Task: estimate the PET-OMat-S+D3(BJ) (machine-learned potential) result for CH7P7O4 (space group Pc).
Answer: volume 14.1 Å³/atom

Q: What does optB88-vdW give for V2CoNiSi2 (space group P-4m2) (biaxial ε∥ = +1%, (001) plane) (remark: doubtful)?
A: The spin polarisation near the Fermi level is 41.49 %.

Task: estimate the PBEsol result for ZnV2O4 (space group R3m) (nonmagnetic calculation).
Answer: lattice constant a 5.661 Å, lattice constant c 15.14 Å, density 5.482 g/cm³ and mean distance to the nearest neighbour 1.912 Å
Experimentally, ZnV2O4 (Fd-3m) has a density of 5100 kg/m³.

Q: What does SCC-DFTB+LJ (tight binding) give for C18H12N4 (space group P-1) (under an applied pressure of 1.5 GPa)?
A: The calculated smallest direct gap is 1.947 eV.

Q: What does LDA give for β-indium(II) selenide (biaxial ε∥ = +2%, (0001) plane)?
A: The calculated band gap is 0.00 eV.
Measurements on unstrained InSe (P63/mmc) find a band gap of 1.28 eV.

Q: What does PBEsol give for CoAgRu6 (space group P2/m)?
A: The density of states within about 0.2 eV of the Fermi level is 1.100 states/eV per atom, the spin polarisation near the Fermi level is -16.22 %, the shear modulus (Hill average) is 150.4 GPa, the Young's modulus (Hill average) is 381.9 GPa, the largest spin moment on one atom is 1.468 μB and the Poisson's ratio (Hill average) is 0.269.

Task: estimate the PBEsol result for B2 VRu (space group Pm-3m).
Answer: volume 13.1 Å³/atom
Experimentally, it has a volume of 13.37 Å³/atom (diffraction).

Q: What does PBEsol+DMFT give for La3MnFeSb3O14 (space group R-3m)?
A: The calculated band gap is 1.11 eV.

Task: estimate the r2SCAN result for Cs2K2CdAsP (space group R3m).
Answer: volume 42.4 Å³/atom

Task: estimate the MACE-MPA-0 (machine-learned potential) result for KScSSe (space group R3m).
Answer: bulk modulus 42 GPa

Q: What does r2SCAN give for W3CrO12 (space group Cm) (under an applied pressure of 10 GPa) (remark: doubtful)?
A: The hole mass (harmonic mean over directions) is 1.579 m_e.

Q: What does HSE06 give for Cu4P3S4 (space group P-1) (-1.6% biaxial strain in the (001) plane)?
A: The calculated smallest direct gap is 2.267 eV.